Simulation summary

Q: What does r2SCAN meta-GGA give for a sheet of WSSe?
A: The computed band gap is 1.96 eV.

Q: What does HSEsol give for ordered Sc₀.₅In₀.₅N [R3̄m, No. 166] (at 8 GPa)?
A: The computed band gap is 3.08 eV.

Task: estimate the DFT (PBEsol) result for Sn₂Si₄C₅Ge [Pm, No. 6] (+2.4% uniaxial strain along [100]).
Answer: computed band gap 0.00 eV

Q: What does DFT (PBEsol) give for Ta₂O₅ [Cmmm, No. 65]?
A: The computed band gap is 1.99 eV.
As measured, Ta2O5 (phase not stated) has a band gap of 3.9 eV.

Task: estimate the SCAN result for ZnMnO₃ [I4/mcm, No. 140].
Answer: computed band gap 1.37 eV

Task: estimate the HSE06@PBE result for InGa₄AlN₆ [Cm, No. 8] (+1% uniaxial strain along [100]).
Answer: computed band gap 2.87 eV

Q: What does PBEsol+D3(BJ) give for ordered Na₀.₅Li₀.₅Te [P6₃/mmc, No. 194] (+0.75% biaxial strain in the (0001) plane)?
A: The computed band gap is 0.00 eV.

Q: What does DFT (PBEsol) give for Ru₂FeNi [C2/m, No. 12] (+2.4% biaxial strain in the (001) plane)?
A: The computed band gap is 0.00 eV.

Q: What does PBE+D3 give for SnCl₄ [P2/c, No. 13]?
A: The computed band gap is 2.44 eV.

Q: What does PBE0 give for AgScS₂ [R3m, No. 160]?
A: The computed band gap is 2.77 eV.

Q: What does r2SCAN0 give for ordered Sn₀.₅Si₀.₅O₂ [I4₁md, No. 109]?
A: The computed band gap is 5.56 eV.

Q: What does vdW-DF-C09 give for BiP3Se2Te4 [Imm2] (at 6 GPa)?
A: The computed band gap is 0.00 eV.

Task: estimate the GW (G0W0@PBE) result for ScTaO₄ [P4̄m2, No. 115].
Answer: computed band gap 3.81 eV

Q: What does rev-vdW-DF2 give for Mn₃Co₃AsSbP [P6̄, No. 174] (at 7.5 GPa)?
A: The computed band gap is 0.00 eV.

Q: What does PBE+D3 give for GeS₂ [P4₂/nmc, No. 137]?
A: The computed band gap is 0.92 eV.
In experiments on GeS2 (amorphous), the optical gap is 3.15 eV.

Q: What does HSE06@PBE give for cubic perovskite RbZnF₃ (+1% biaxial strain in the (110) plane)?
A: The computed band gap is 6.25 eV.

Q: What does DFT (PBEsol) give for ThGeSe [I4/mmm, No. 139] (on the lattice of ThGeTe)?
A: The computed band gap is 0.00 eV.

Task: estimate the PBE0 result for Hf₂ZrTiO₈ [P4̄m2, No. 115] (+0.8% biaxial strain in the (001) plane).
Answer: computed band gap 4.47 eV

Q: What does r2SCAN meta-GGA give for MnO2 [P42nm] (+3% biaxial strain in the (001) plane, other dimensions held) (remark: doubtful)?
A: The computed band gap is 0.81 eV.
Experiment gives unstrained MnO2 (β) a band gap of 0.26 eV (thermal gap from intrinsic conduction, intrinsic conductivity vs temperature).

Task: estimate the DFT (PBEsol) result for Pb2CdSn3Te6 [P4/mmm] (+0.5% uniaxial strain along [110]).
Answer: computed band gap 0.00 eV

Task: estimate the PBE+D3(BJ) result for LiYPCl [R3m, No. 160].
Answer: computed band gap 1.87 eV

Task: estimate the RPBE result for FeGe2 [Fmmm] (+2% biaxial strain in the (110) plane, other dimensions held).
Answer: computed band gap 0.00 eV
Experiment gives unstrained FeGe2 (I4/mcm) a band gap of 0 eV (metallic, no gap).

Task: estimate the DFT (PBEsol) result for Fe₃C [Pnma, No. 62] (+1.5% biaxial strain in the (100) plane).
Answer: computed band gap 0.00 eV
Experiment gives unstrained Fe3C (Pnma) a band gap of 0 eV (a metal, no gap).

Q: What does HSE06@PBE give for Sr2MgWO6 [P4/mcc]?
A: The computed band gap is 3.31 eV.
In experiments on Sr2MgWO6 (phase not stated), the optical gap is 3.6 eV (absorption onset, approximate).

Q: What does HSE06 hybrid DFT give for a sheet of NdLaSe₆?
A: The computed band gap is 0.00 eV.

Task: estimate the DFT (PBEsol) result for NbW [Cmmm] (on the lattice of VW).
Answer: computed band gap 0.00 eV

Task: estimate the r2SCAN meta-GGA result for NaTaSO₂ [P4/mmm, No. 123] (+2% biaxial strain in the (110) plane, other dimensions held).
Answer: computed band gap 1.62 eV

Q: What does GLLB-SC give for MgO [Fm3̄m, No. 225] (-0.8% biaxial strain in the (111) plane)?
A: The computed band gap is 8.09 eV.
In the lab, unstrained MgO (Fm-3m) shows a band gap of 7.8 eV (direct).

Task: estimate the TASK result for ZrPtSi [F4̄3m, No. 216].
Answer: computed band gap 1.63 eV

Q: What does DFT (PBE) give for a sheet of PbSnO₂?
A: The computed band gap is 2.40 eV.

Task: estimate the mBJ result for ordered SnS₀.₅Se₁.₅ [P3m1, No. 156] (-2.25% biaxial strain in the (0001) plane, other dimensions held).
Answer: computed band gap 0.97 eV

Task: estimate the DFT (PBEsol) result for TiTaNbCo9 [P4mm] (+2.4% biaxial strain in the (001) plane, other dimensions held).
Answer: computed band gap 0.00 eV